Computed values

When PdS (P42/m) is measured, the volume is 17.07 Å³/atom (diffraction). vysotskite (PdS) [P42/m] was studied in hybrid DFT (HSE06), where its volume equals 17.2 Å^3/atom.